Simulation summary

AgLaO2 [P63/mmc, #194], (11-20) surface plane, 3.8-Å-thick slab by PBE => VBM depth below vacuum 4.72 eV
ZrSiN2F2, slab cut parallel to the (010) plane, ≈7-Å-thick layer with the outermost F substituted by H, indices in the ordered crystal's lattice basis by PBEsol => VBM depth below vacuum 5.60 eV
BiSb [P21/m, #11], (010) surface plane, 6.7-Å-thick slab by PBE => VBM depth below vacuum 4.51 eV
ZnCdSSe [Pmc21, #26], (010) surface plane, 14.1-Å-thick slab by LDA => VBM depth below vacuum 5.89 eV
ordered HgS0.5Te0.5 [R3m, #160], (11-20) surface plane, 6.6-Å-thick slab by PBEsol => VBM depth below vacuum 5.21 eV
alpha-SnS [Pnma, #62], (110) surface plane, 5.7-Å-thick slab by PBE => VBM depth below vacuum 5.30 eV [lab value: SnS (Pnma): ionisation energy 4.71 eV (single crystal, 300 K, XPS)]
InSbSe3 [R3m, #160], ultrathin sheet, 1 monolayer by PBE+D4 (remark: doubtful) => VBM depth below vacuum 5.30 eV
tungstenite (WS2) [P63/mmc, #194], ultrathin sheet, 2-layer stack by HSE06@PBE => VBM depth below vacuum 5.55 eV [lab value: WS2 (R3m): ionisation energy 5.74 eV (film, 1 layer)]